{"formula": "intermetallic TiMo6", "sg": "Fmmm, no. 69", "case": "ε_biax = -2.4% in the (010) plane, all other strains zero", "xc": "SevenNet-l3i5 (machine-learned potential)", "energy difference ΔE with respect to the unstrained lattice [meV/atom]": 31.99, "half-trace of the in-plane stress tensor (compression negative) [GPa]": -14.22}
{"formula": "rutile GeO2", "case": "ε_biax = +0.8% in the (001) plane", "measured": "unstrained GeO2 (rutile, P42/mnm): band gap = 4.68 eV", "xc": "LDA", "remark": "doubtful", "calculated band gap [eV]": 1.88}
{"formula": "tetragonal BaTiO3", "case": "ε_biax = -1.5% in the (100) plane", "measured": "unstrained BaTiO3 (P4mm): volume = 12.85 Å³/atom (diffraction)", "xc": "PET-MAD-S 1.6 (machine-learned potential)", "volume [Å3/atom]": 12.7}
{"formula": "ZrSi2N4", "sg": "Pm, no. 6", "case": "-1.2% uniaxial strain parallel to [010]", "xc": "LDA", "calculated minimum direct band gap [eV]": 2.076}
{"formula": "InSb3Se2Te4", "sg": "Pm, no. 6", "xc": "PBE+D3(BJ)", "D_calc [g/cc]": 6.483, "average distance from each atom to its closest neighbor [Å]": 2.920, "lattice constant a [Å]": 7.242, "b-axis lattice constant [Å]": 4.183, "c [Å]": 9.982, "∠(a, c) of the conventional cell [degrees]": 103.4}
{"formula": "ordered Hf0.75Zr0.25O2", "sg": "P-4m2, no. 115", "case": "ε_biax = -1.5% in the (100) plane, all other strains zero", "xc": "HSE06@PBE", "calculated band gap [eV]": 6.34}
{"formula": "Zr3Sn3N8 (zirconium tin nitride)", "sg": "R-3m, no. 166", "xc": "BLYP", "volume [Å3/atom]": 14.3}
{"formula": "InTe (indium telluride)", "sg": "P-6m2, no. 187", "case": "ε_biax = -1.5% in the (0001) plane", "measured": "unstrained InTe (tetragonal, I4/mcm): density = 6.29 g/cm³", "xc": "PBE+D3(BJ)", "lattice constant a [Å]": 4.245, "c [Å]": 17.49, "D_calc [g/cc]": 5.899, "average distance from each atom to its closest neighbor [Å]": 2.805, "minimum distance from Te to its nearest neighbors [Å]": 2.836, "maximum distance from Te to its first-shell neighbors [Å]": 2.839}
{"formula": "intermetallic TiWMoAl", "sg": "F-43m, no. 216", "xc": "EAM (force field)", "frequency of the lowest Γ-point optical mode (negative values denote imaginary frequencies) [1/cm]": 155.4}
{"formula": "SrSnRhO4 (strontium tin rhodium oxide)", "sg": "I4mm, no. 107", "xc": "PBEsol", "D_calc [g/cc]": 6.756, "average distance from each atom to its closest neighbor [Å]": 2.070, "lattice constant a [Å]": 3.883, "c [Å]": 12.17, "mean Sn-site bond distance (CN = 9) [Å]": 2.575}
{"formula": "SrCaAl2O6 (strontium calcium aluminum oxide)", "sg": "P4/mmm, no. 123", "case": "pressurized to 9 GPa", "xc": "PET-OMat-S (machine-learned potential)", "volume [Å3/atom]": 10.4}
{"formula": "InAlNSb", "sg": "R3m, no. 160", "case": "ε_biax = -2% in the (0001) plane", "xc": "r²SCAN", "average DOS within approximately ±0.2 eV of the Fermi level [states/eV per atom]": 0.259}
{"formula": "intermetallic Li4Au2CdSn", "sg": "R3m, no. 160", "xc": "MACE-MPA-0 (machine-learned potential)", "Voigt–Reuss–Hill shear modulus [GPa]": 19.98, "E_VRH [GPa]": 53.08, "elastic stiffness c11 [GPa]": 94.76, "elastic stiffness c12 [GPa]": 37.05, "elastic stiffness c13 [GPa]": 24.43, "elastic stiffness c33 [GPa]": 102.5}
{"formula": "cubic ZnSe", "case": "ε_biax = +0.5% in the (001) plane", "xc": "PBE", "remark": "doubtful", "half-trace of the in-plane stress tensor (compression negative) [GPa]": 0.363}
{"formula": "CoO (cobalt oxide)", "sg": "P6_3/mmc, no. 194", "case": "in the FeO lattice", "measured": "unstrained CoO (Fm-3m): ordered moment = 3.8 μB (for Co, bulk)", "xc": "PBE", "average DOS within approximately ±0.2 eV of the Fermi level [states/eV per atom]": 1.198, "avg. Fermi velocity v_F [10⁵ m/s]": 1.536, "maximum local spin moment [μ_B]": 2.337}
{"formula": "MgSn2Zn3O6 (magnesium tin zinc oxide)", "sg": "Pmm2, no. 25", "case": "pressurized to 6 GPa", "xc": "PBE+D3(BJ)", "lattice constant a [Å]": 3.216, "b-axis lattice constant [Å]": 10.87, "c [Å]": 4.450, "D_calc [g/cc]": 5.912, "average distance from each atom to its closest neighbor [Å]": 1.974, "mean Mg-site bond distance (CN = 2) [Å]": 1.903}
{"formula": "Ir3AlPb2I2 (iridium aluminum lead iodide)", "sg": "Imm2, no. 44", "xc": "rev-vdW-DF2", "formation energy per atom [eV per atom]": 0.08}
{"formula": "MoVSe4", "sg": "P-6m2", "case": "-2.25% biaxial strain in the (0001) plane", "xc": "HSE06", "net magnetization [μB per atom]": 0.17}
{"formula": "Ru3Ge (ruthenium germanide)", "sg": "Pm-3m, no. 221", "xc": "PET-OMat-S (machine-learned potential)", "formation energy per atom [eV per atom]": 0.22}
{"formula": "intermetallic AuZnAl", "sg": "F-43m, no. 216", "case": "in the PtZnAl lattice", "xc": "PBE", "frequency of the lowest Γ-point optical mode (negative values denote imaginary frequencies) [1/cm]": 192.9}
{"formula": "TiTaC2 (titanium tantalum carbide)", "sg": "R3m, no. 160", "case": "ε_biax = +1% in the (0001) plane", "xc": "PBE", "lattice constant a [Å]": 3.420, "c [Å]": 16.39, "D_calc [g/cc]": 7.588, "average distance from each atom to its closest neighbor [Å]": 2.066, "minimum distance from Ti to its nearest neighbors [Å]": 2.071, "maximum distance from Ti to its first-shell neighbors [Å]": 2.087}
{"formula": "ordered Cd0.5Zn0.5Se", "sg": "P-4m2, no. 115", "xc": "r2SCAN+D3(BJ)-ATM", "Voigt–Reuss–Hill shear modulus [GPa]": 20.82, "E_VRH [GPa]": 55.97, "elastic stiffness c11 [GPa]": 93.47, "elastic stiffness c12 [GPa]": 32.55, "elastic stiffness c13 [GPa]": 51.86}
{"formula": "MgLa2S4 (magnesium lanthanum sulfide)", "sg": "Fd-3m, no. 227", "case": "pressurized to 4.5 GPa", "xc": "PET-OMat-S (machine-learned potential)", "remark": "without LO-TO splitting", "highest optical phonon frequency at Γ [1/cm]": 318}
{"formula": "KLaHfZrO6", "sg": "F-43m, no. 216", "xc": "PBEsol", "remark": "doubtful", "CBM effective mass [m₀]": 2.35}
{"formula": "MgAl2HfO6 (magnesium aluminum hafnium oxide)", "sg": "R32, no. 155", "xc": "LDA", "hole effective mass (harmonic mean over directions) [m₀]": 0.789}
{"formula": "Ti4V2CN", "sg": "P-3m1, no. 164", "xc": "r²SCAN", "lattice constant a [Å]": 2.935, "c [Å]": 13.98, "D_calc [g/cc]": 5.084, "average distance from each atom to its closest neighbor [Å]": 2.271}
{"formula": "SrPbCuO3 (strontium lead copper oxide)", "sg": "Imm2, no. 44", "xc": "PBEsol", "average DOS within approximately ±0.2 eV of the Fermi level [states/eV per atom]": 0.126}
{"formula": "SnGe", "sg": "Imm2", "case": "+1% biaxial strain in the (001) plane", "xc": "PBE", "average DOS within approximately ±0.2 eV of the Fermi level [states/eV per atom]": 0.061, "energy difference ΔE with respect to the unstrained lattice [meV/atom]": 1.294, "half-trace of the in-plane stress tensor (compression negative) [GPa]": 0.755}
{"formula": "Ga2AlBN4", "sg": "Pm, no. 6", "case": "ε_biax = -2% in the (001) plane", "xc": "GW (G0W0 from PBE)", "calculated minimum direct band gap [eV]": 3.544}
{"formula": "Al5PAs4", "sg": "I-4", "case": "-3% biaxial strain in the (001) plane", "xc": "HSE06@PBE", "calculated minimum direct band gap [eV]": 2.212}
{"formula": "Mn2SSe", "sg": "P3m1", "xc": "BLYP", "remark": "not the ground state", "maximum local spin moment [μ_B]": 4.711}
{"formula": "InP", "sg": "R-3m", "measured": "InP (sphalerite, F-43m): hole mass = 0.4 m_e", "xc": "LDA", "remark": "doubtful: the gap is so narrow that the bands may be inverted", "hole effective mass (harmonic mean over directions) [m₀]": 0.064}